Calculated properties

NaTaS3 [R3m], at 2 GPa by r2SCAN meta-GGA → lattice constant a 6.749 Å, c 8.455 Å, crystallographic density D_x 4.483 g/cc, average distance from each atom to its closest neighbor 2.438 Å, minimum pair distance r_min around Ta sites 2.266 Å
MoO6W [P2_1/m], under biaxial strain of +2% in the (001) plane by HSE06@PBE → calculated minimum vertical band gap 4.144 eV
platinum disulphide (PtS2) [P-3m1] by PBE+D3(BJ) → K_0 61 GPa
MoN [P63/mmc] by PBE+D3(BJ) → crystallographic density D_x 9.250 g/cc, average distance from each atom to its closest neighbor 2.150 Å, lattice constant a 2.835 Å, c 11.35 Å, minimum pair distance r_min around Mo sites 2.134 Å; vs experiment: MoN (hexagonal): density 9.2 g/cm³ (298 K)
stishovite (SiO2) [P42/mnm], +1.5% uniaxial strain along [100] by GW (G0W0 from PBE) → calculated E_g 7.83 eV; vs experiment: unstrained SiO2 (P42/mnm): optical gap 8.75 eV (single crystal, 290 K, optical absorption threshold)
FeGaLa2O6 [P4/mmm] by GGA-PBEsol (remark: doubtful) → highest spin magnetic moment among all atomic sites 2.055 Bohr magnetons
As2S3, sheet by PBE+D3 (remark: doubtful: it includes the strain energy of another functional's geometry) → enthalpy of formation -0.05 eV atom⁻¹
GeSn [C2/m] by GGA-PBEsol (remark: doubtful) → mean magnitude of the group velocity on the Fermi surface 8.693 10⁵ m/s
elemental lithium (Li) [Im-3m] by r²SCAN+D3(BJ) → K_0 14 GPa; vs experiment: bulk modulus 11.5 GPa (compressibility)
FeNiO5Rb6 [Cm] by r2SCAN meta-GGA → total magnetic moment per atom 0.15 μB/atom
trimolybdenum silicide (Mo3Si) [Fm-3m] by PET-OMat-S (machine-learned potential) → volume per atom 14.9 Å³ per atom; vs experiment: Mo3Si (Pm-3n): volume 14.61 Å³/atom (diffraction)
AuLi4Pb4Pd3 [C222] by GGA-PBEsol → volume per atom 20.4 Å³ per atom
AlGa2Sb3 [Imm2], +3.6% biaxial strain parallel to (001), zero out-of-plane strain by GGA-PBE → mean in-plane stress σ_∥ (positive = tensile) 3.172 GPa
Ge4Si2Ta3 [C222], uniaxially strained by -1% along [001] by GGA-PBEsol → density of electronic states g(E) within roughly 0.2 eV on either side of the Fermi level 0.368 states/eV per atom, elastic strain energy 2.087 meV atom⁻¹, σ (uniaxial, tension positive) -4.363 GPa
caesium copper trichloride (CsCuCl3) [C222_1], under biaxial strain of +1% in the (001) plane by BLYP+D3 → calculated E_g 0.25 eV; vs experiment: CsCuCl3 (perovskite): optical gap 2.2 eV (film, direct, UV-Vis Tauc plot)
C2CdS6Zn [R-3] by PET-OMat-S (machine-learned potential) (remark: without LO-TO splitting) → highest phonon wavenumber at q = 0 (without LO–TO splitting) 865 cm^-1
HfO4V [P-4m2] by AM05 → total magnetic moment per atom 0.17 μB/atom
Pb3Ru4Si [R3], lattice parameters set to Ru4Ge3Si values by GGA-PBE → density of electronic states g(E) within roughly 0.2 eV on either side of the Fermi level 0.620 states/eV per atom
MoSi8Ta2V [P4/mmm] by GGA-PBE → density of electronic states g(E) within roughly 0.4 eV on either side of the Fermi level 0.297 states/eV per atom
MoS9W2 [Cmmm], pressurized to 1 GPa by GFN1-xTB (tight binding) → volume per atom 27.2 Å³ per atom
aluminum orthotantalate (AlTaO4) [Cm], Cm ordered phase, 50% dissimilar pairs by GGA-PBE → crystallographic density D_x 5.744 g/cc, average distance from each atom to its closest neighbor 1.835 Å; vs experiment: AlTaO4 (alumotantite, Pbcn): density 7.47 g/cm³
Ti4NbN5 [R-3m], +0.8% uniaxial strain along [0001] by r2SCAN meta-GGA → volume per atom 9.8 Å³ per atom
AlGa2InO6 [R3], uniaxially strained by -1.5% along [1-100] by PBE+D3(BJ) (remark: doubtful) → direction-averaged hole mass m_h (harmonic mean) 1.460 m_e
GeNiPdSi [Pm] by MACE-MPA-0 (machine-learned potential) → enthalpy of formation -0.44 eV atom⁻¹
AlC2Cr4Ga [P-6m2] by GGA-PBEsol → volume per atom 10.8 Å³ per atom
lead zirconate titanate 50/50 (Pb2ZrTiO6) [P2_1/c] by GGA-PBEsol → lowest optical phonon frequency at Γ (imaginary shown as negative) -200.6 cm^-1
I4PbZn [P3m1] by PBE+D3(BJ) → direction-averaged hole mass m_h (harmonic mean) 0.797 m_e
Cd4SeTe3 [R3m] by GGA-PBE (remark: doubtful: the gap is so narrow that the bands may be inverted) → direction-averaged hole mass m_h (harmonic mean) 0.102 m_e
SbScSe2Te [R3m] by PET-OMAD-S+D3(BJ) (machine-learned potential) → volume per atom 24.6 Å³ per atom
Be3HgS3Se [P3m1] by HSE06@PBE → calculated minimum vertical band gap 0.998 eV
HgSSeZn [Pmm2], under biaxial strain of -3% in the (001) plane by SCAN → elastic strain energy 7.536 meV atom⁻¹, mean in-plane stress σ_∥ (positive = tensile) -1.774 GPa
Al2PAs [R3m] by PBE+D3 → volume per atom 21.8 Å³ per atom